CdHgSeTe (P3m1) by MACE-MPA-0 (machine-learned potential) → enthalpy of formation -0.38 eV/atom
GaBP2 (P3m1) by DFT (PBE) → electron effective mass 0.32 m_e
rutile TiO2 (P4_2/mnm) by GFN1-xTB (tight binding) → electron effective mass 1.15 m_e; vs expt.: TiO2 (anatase, I41/amd): electron mass 1 m_e (approximate)
wurtzite AlSb (P63mc) by DFT (r2SCAN) → energy relative to zinc blende 8.39 meV/atom
MnCuF4 (Cmmm), on the lattice of MnFeF4 by DFT (PBEsol) → net spin moment 0.67 μB/atom
SnSe2, sheet, on the lattice of SnS2 by DFT (PBEsol) → conduction band minimum below the vacuum level 4.99 eV
Si2N2O (Cmc2_1), -1.5% biaxial strain in the (001) plane by DFT (PBEsol) (remark: without LO-TO splitting) → highest optical phonon frequency at Γ 1074 cm⁻¹
InSb4AlN6 (P3m1), on the lattice of InGa4AlN6 by DFT (PBEsol) → average nearest-neighbor distance 1.942 Å, average distance from the Sb site to its 4 nearest neighbors 2.157 Å
Ag6GeWS8 (Pm) by PET-OMat-S (machine-learned potential) → G_VRH 12.87 GPa, VRH-averaged elastic modulus E 35.33 GPa, Poisson's ratio (Voigt–Reuss–Hill average) 0.372, longitudinal wave speed cL in a polycrystal 3.511 km/s, shear sound speed (polycrystalline) 1.584 km/s, elastic Debye temperature θD 185.8 K
TaZrN2 (P-3m1), on the lattice of ZrMoN2 by DFT (PBEsol) → N(E) within ~0.2 eV of EF 0.390 states/eV per atom, average band velocity magnitude at EF 5.175 10⁵ m/s
Pb2SSe (P4/nmm), -1.5% biaxial strain in the (001) plane by hybrid DFT (HSE06) → calculated direct band gap 0.714 eV; vs expt.: unstrained PbS0.5Se0.5 (alloy, Fm-3m): band gap 0.33 eV (300 K)
Y2La4O9 (C2/m), +1.6% biaxial strain in the (001) plane by DFT-LDA → strain energy per atom 2.766 meV/atom, average in-plane stress (tensile positive) 1.806 GPa
GaAuSSe (P-6m2) by optB88-vdW (remark: doubtful: it includes the strain energy of another functional's geometry) → enthalpy of formation -0.15 eV/atom
PtSnS4 (P2/m), -2.25% biaxial strain in the (001) plane, other dimensions held by PBE+D3(BJ) → strain energy per atom 8.738 meV/atom, average in-plane stress (tensile positive) -3.168 GPa
BiAuLi2 (F-43m) by DFT (PBEsol) → density ρ 9.255 g/cm^3, average nearest-neighbor distance 2.903 Å, unit cell dimension a 6.704 Å, average distance from the Bi site to its 8 nearest neighbors 2.903 Å; vs expt.: a = 6.65 Å (fcc, 16 atoms per cell, sample contained a second phase, X-ray diffraction)
GeSiC2 (P-6m2), +1% uniaxial strain along [0001], other dimensions held by PBEsol+D3(BJ)-ATM → static dielectric constant κ 18.9